{"compound": "CdCl6Cs2Ge", "space_group": "Fm-3m", "method": "vdW-DF3-opt2", "V/N [A^3/atom]": 28.9}
{"compound": "H6Na2Pd", "space_group": "Fm-3m", "system": "+3% uniaxial strain along [001]", "method": "PET-MAD-S 1.6 (machine-learned potential)", "V/N [A^3/atom]": 11.0}
{"compound": "CaTiO3", "space_group": "R-3", "method": "rigid-ion Morse (force field)", "V/N [A^3/atom]": 12.4, "experimental value": "CaTiO3 (Pnma): volume 11.17 Å³/atom (diffraction)"}
{"compound": "Ti4AuAsO2", "space_group": "P-6m2", "method": "MACE-MPA-0 (machine-learned potential)", "remark": "doubtful: it relaxed to a cell whose proportions differ from the given one's by over 8%", "V/N [A^3/atom]": 13.1}
{"compound": "Ga4PSb3", "space_group": "R3m", "method": "PBEsol", "V/N [A^3/atom]": 26.4}
{"compound": "Sc2Te", "space_group": "P6_3/mmc", "method": "rMS-RPBEl", "V/N [A^3/atom]": 26.6}
{"compound": "InPd9Sb2", "space_group": "P-3m1", "method": "r²SCAN+SOC", "V/N [A^3/atom]": 16.1}
{"compound": "Pb4SeTe3", "space_group": "Cmmm", "method": "mBEEF", "V/N [A^3/atom]": 33.1}
{"compound": "AlGaSrTe4", "space_group": "P4/nbm", "method": "PBEsol+D3", "V/N [A^3/atom]": 31.3}
{"compound": "alpha-titanium", "space_group": "P6_3/mmc", "system": "-0.5% uniaxial strain along [11-20]", "method": "r2SCAN", "V/N [A^3/atom]": 17.3, "experimental value": "unstrained Ti (P63/mmc): volume 17.66 Å³/atom (diffraction)"}
{"compound": "AgPt2Sc", "space_group": "I4/mmm", "method": "PBEsol", "V/N [A^3/atom]": 16.1}
{"compound": "Si3Sn", "space_group": "Pmmn", "method": "PBEsol", "V/N [A^3/atom]": 23.2}